HISS run on rocksalt YN (No. 225), (001) plane strained biaxially by +1.5% finished: calculated smallest direct gap = 2.124 eV, energy relative to the unstrained cell = 7.532 meV/atom, mean in-plane stress, positive in tension = 5.351 GPa [experimental value: unstrained YN (Fm-3m): smallest direct gap = 1.45 eV (powder, optical absorption edge)]
hybrid DFT (HSE06) run on Cd2Zn3S2Te3 (No. 160), (0001) plane strained biaxially by +0.8% finished: calculated smallest direct gap = 1.006 eV, energy relative to the unstrained cell = 1.033 meV/atom, mean in-plane stress, positive in tension = 0.742 GPa
hybrid DFT (HSE06) run on Ba2AuBi (No. 225), with the lattice vectors of Ba2AuSb finished: calculated smallest direct gap = 1.163 eV
SCAN0 run on Al5P3As2 (No. 160), (0001) plane strained biaxially by -1.2% finished: calculated smallest direct gap = 3.996 eV
DFT (LDA) run on MgTiN2 (No. 166), external pressure of 4.5 GPa finished: calculated smallest direct gap = 1.461 eV
DFT-PBEsol run on pyrochlore Lu2Ti2O7, (001) plane strained biaxially by +0.5% finished: calculated smallest direct gap = 2.574 eV
HISS run on BaZnO2 (P3121) finished: calculated smallest direct gap = 4.724 eV
GW (G0W0 from r2SCAN) run on Na2YBiTe4 (P2/m), +2% biaxial strain in the (100) plane, other dimensions held finished: calculated smallest direct gap = 2.228 eV
WC run on NaYO2 (No. 194), -2% [11-20] uniaxial strain finished: calculated smallest direct gap = 4.101 eV
HISS+SOC run on BiSbTe3 (No. 10), external pressure of 1.5 GPa (remark: doubtful: the k-points may have missed a band edge, or a crossing of bands) finished: calculated smallest direct gap = 0.461 eV
HISS run on In2PAs (No. 156) finished: calculated smallest direct gap = 1.287 eV
M08-SO run on HfSnO4 (No. 119), (110) plane strained biaxially by +0.8% finished: calculated smallest direct gap = 8.095 eV
RS-DDH run on open-framework Si (Si24) (No. 63), [010]–[001] shear strain: +3.38% finished: calculated smallest direct gap = 1.012 eV [experimental value: unstrained Si (Cmcm): smallest direct gap = 1.39 eV (powder, optical absorption edge)]
PBE0 run on BiGaS3 (No. 11) finished: calculated smallest direct gap = 3.183 eV
SCAN run on HgGeS (No. 156), (0001) plane strained biaxially by +1.2% finished: calculated smallest direct gap = 1.677 eV
r2SCAN0 run on Ba4SbBiO (No. 107) finished: calculated smallest direct gap = 2.053 eV